| crystal | symmetry | system | experimental value | theory | calculated band gap [eV] |
|---|---|---|---|---|---|
| lutetium scandium manganese carbide LuScMn4C4 | F222 | - | - | DFT-HSE06 | 0.00 |
| gold copper gallium sulfide AuCu2GaS4 | P1 | - | - | DFT-HSE06 | 0.00 |
| sodium bismuth sulfide NaBiS2 | Cmmm | - | NaBiS2 (alloy, Fm-3m): band gap = 1.4 eV (nanostructure, optical absorption) | DFT-PBEsol | 0.97 |
| ScAuPb5 intermetallic | P4/mmm | - | - | DFT (LDA) | 0.00 |
| MnAl3 intermetallic | P42/mnm | +1.6% (001) biaxial strain | unstrained MnAl3 (phase not stated): band gap = 0 eV (metallic, no gap) | PBEsol+SOC | 0.00 |
| L12 PdCu3 | - | - | PdCu3 (Fm-3m): band gap = 0 eV (a metal, no gap) | HSE12s | 0.00 |
| B4 MgSe | - | under uniaxial strain of -0.75% in the [11-20] direction | unstrained MgSe (zinc blende, F-43m): band gap = 4.05 eV (300 K) | TASK | 5.09 |
| Ca4Ir2Rh2AlGa | C2 | - | - | DFT-HSE06 | 0.00 |
| AgC2N3 | Cmcm | under uniaxial strain of +2% in the [001] direction | - | DFT-PBEsol | 2.50 |
| niobium vanadium selenide NbVSe4 | Pm | - | - | HSE06+D3(BJ) | 0.36 |
| Ni3Pt2Ga intermetallic | Cmmm | lattice fixed to that of Ni3Cu2Ga | - | DFT (LDA) | 0.00 |
| Li5HF4 | R-3m | +4.5% (0001) biaxial strain | - | DFT-r2SCAN | 5.93 |
| TiAl3-type VPt3 | - | +0.75% (100) biaxial strain | - | DFT-r2SCAN | 0.00 |
| AuAgC4P4 | P2/c | - | - | DFT-PBEsol | 1.12 |
| KCaClBr2 | Cmcm | - | - | TASK | 6.58 |
| SnH3BrClF | Pnma | - | - | HISS | 4.79 |